Simulation summary

At the PBEsol level, a (010)-oriented film of Ni5Al (thickness ≈ 11 Å, indexed as {110} in the underlying cubic cell, Cu substituted for the outermost Ni) shows an electronic DOS in a window of about ±0.2 eV centered on the Fermi energy of 0.995 states/eV per atom, a spin polarization P close to the Fermi level of -23.18 % and a highest spin magnetic moment among all atomic sites of 0.270 Bohr magnetons. According to HSE06, SrRhBi in P21/m (remark: doubtful: it includes the strain energy of another functional's geometry) has an E_f of -0.67 eV atom⁻¹. According to BLYP, monoclinic Au5Ag4In3 in Cm (remark: doubtful) has an electronic DOS in a window of about ±0.4 eV centered on the Fermi energy of 0.263 states/eV per atom. At the HSE06 level, a neutral Ga-on-C antisite in Hf2GaC in R3m (28-atom cell, from the pure elements) (remark: doubtful: it includes the strain energy of another functional's geometry) shows a defect formation enthalpy ΔHf of 4.89 eV. At the HSE06 level, Ge_O (site 1 of 3) in orthorhombic Ta2O5 in Pmmn (2.5% Ge substitution) shows a computed widest gap in the density of states around EF of 1.453 eV and a computed energy gap between occupied and unoccupied states of 1.226 eV. As measured, undoped Ta2O5 (orthorhombic) has a band gap of 4.1 eV. According to PBEsol, Y_Np in cubic NpIn3 in Pm-3m (1 out of 8) (remark: doubtful: the moment doesn't fit the electron count, so bands are partly filled on this k-mesh) has a M_tot per cell of 4.973 Bohr magnetons and a highest spin magnetic moment among all atomic sites of 3.989 Bohr magnetons. According to r2SCAN+D3(BJ), Li2Ta3N5 in C2/m has an E_f of -1.36 eV atom⁻¹. At the r2SCAN level, the (110) facet of tetragonal IrCu in P4/nmm (7.7-Å-thick slab) shows an avg. NN distance rNN of 2.518 angstrom, a distance between the top and bottom atomic planes of the slab of 5.638 angstrom and a shortest interatomic distance of 2.440 angstrom. According to SOGGA11, tetragonal Ti4CoRh in P4/mmm has an electronic DOS in a window of about ±0.4 eV centered on the Fermi energy of 0.964 states/eV per atom. According to TM, the (100) surface of In5PAs3Sb in Imm2 (8.7 Å film) has a VBM depth below vacuum of 4.74 eV. At the r2SCAN level, neutral Vac_H (site 1 of 2) in monoclinic Cs5H4Br in C2/m (supercell of 30 atoms) shows an average outward displacement of the defect's nearest neighbors of 0.161 angstrom and a largest atomic shift in the host crystal of 0.243 angstrom. At the r2SCAN level, orthorhombic Ti4Hf2Ir4Co2AlGa3 in Fmm2 (remark: doubtful) shows a lattice parameter c of 15.14 angstrom. At the r2SCAN level, Te_Ag in 3R-AgAlO2 (25% Te substitution) shows an a of 2.882 angstrom, a lattice parameter c of 18.90 angstrom, a mean distance between the dopant and its 2 nearest neighbours of 2.170 angstrom and a per-atom volume change ΔV/V0 of 3.008 %. According to HSE06, rhombohedral Sc4IrCo2 in R-3m has an electronic DOS in a window of about ±0.4 eV centered on the Fermi energy of 0.506 states/eV per atom. According to SevenNet-0+D3(BJ) (machine-learned potential), K2Cd2F2BrCl3 in Pm has a B0 of 18 GPa. At the optPBE-vdW level, orthorhombic SrMgGe in Pnma (remark: doubtful: it includes the strain energy of another functional's geometry) shows an E_f of -0.59 eV atom⁻¹. According to r2SCAN, Si substituting for As (site 2 of 2) in a sheet of As2O3 (1 in 8) (remark: doubtful) has a VBM depth below vacuum of 5.15 eV. According to optB88-vdW, Zr4IrGa in I422 has an electronic DOS in a window of about ±0.2 eV centered on the Fermi energy of 0.953 states/eV per atom. According to LDA, As substituting for O in scheelite-type CaMoO4 in I41/a (1 in 16) (remark: doubtful) has a computed widest gap in the density of states around EF of 1.122 eV. Experimentally, undoped CaMoO4 (I41/a) has a band gap of 3.87 eV (powder, optical band gap). According to PBEsol, orthorhombic Co2CdSi in Cmmm (remark: doubtful: it relaxed to a cell whose proportions differ from the given one's by over 8%) has a computed electronic band gap of 0.00 eV. At the HSE06 level, Mo_In in ZB InP (1 out of 16) shows a computed widest gap in the density of states around EF of 0.632 eV and a computed energy gap between occupied and unoccupied states of 0.342 eV. In experiments on undoped InP (F-43m), the band gap is 1.3 eV (300 K). According to r2SCAN, Ir substituting for Pd in TiPd2 in I4/mmm (1 in 18) has an electronic DOS in a window of about ±0.4 eV centered on the Fermi energy of 0.621 states/eV per atom. At the HSE06 level, the (001) facet of orthorhombic Au2Al in Pnma (17.7-Å-thick slab) (remark: doubtful: it includes the strain energy of another functional's geometry) shows a surface energy of 1.25 J m-2. According to PBEsol, neutral Vac_Pd in tetragonal Pd2Ge in I4/mmm (supercell of 24 atoms) has an electronic DOS in a window of about ±0.4 eV centered on the Fermi energy of 0.386 states/eV per atom. According to r2SCAN, the (100) facet of tetragonal W3Si4 in I4/mmm (7.9-Å-thick slab) has a work function φ of 4.57 eV. According to r2SCAN, Co_Rh in rhombohedral Mg3YRhNi7 in R3m (1 out of 4) (remark: doubtful) has a M_tot per cell of 9.382 Bohr magnetons. At the PET-OMat-S (machine-learned potential) level, the (100) facet of orthorhombic La2Al2Ge in Cmcm (6.1-Å-thick slab) (remark: doubtful: the cells may differ in a second way, such as a distortion that only some of them made, so their differences needn't come from the stated change) shows a surface energy of 0.94 J m-2. According to r2SCAN+rVV10, neutral H_i in monoclinic CoI3 in C2/m (supercell of 32 atoms) has a largest atomic shift in the host crystal of 0.459 angstrom. At the AM05 level, Zr_Ga in beta-GaN (1 out of 16) (remark: doubtful) shows an energy of substitution of 0.18 eV. According to vdW-DF3-opt2, the (010) surface of TiV6Mo5 in Cmmm (19.4 Å film) (remark: doubtful: it includes the strain energy of another functional's geometry) has a surface energy of 2.87 J m-2. At the r2SCAN+SOC level, neutral Th_In in tetragonal Th2Pd2In in P4/mbm (vs. pure elements, 30 atoms/cell) (remark: doubtful: it includes the strain energy of another functional's geometry) shows a defect formation enthalpy ΔHf of 1.78 eV. At the vdW-DF-cx level, the (110) surface of KHgTlTe in F-43m (11.3 Å film) (remark: doubtful: the cells may differ in a second way, such as a distortion that only some of them made, so their differences needn't come from the stated change) shows a VBM depth below vacuum of 3.36 eV.